Computed values

r2SCAN run on CoIn2 (Fddd, No. 70) finished: volume = 18 Å³ per atom [expt.: volume = 18.46 Å³/atom (diffraction)]
rev-vdW-DF2 run on SbTe2 (P-3m1) finished: volume = 32 Å³ per atom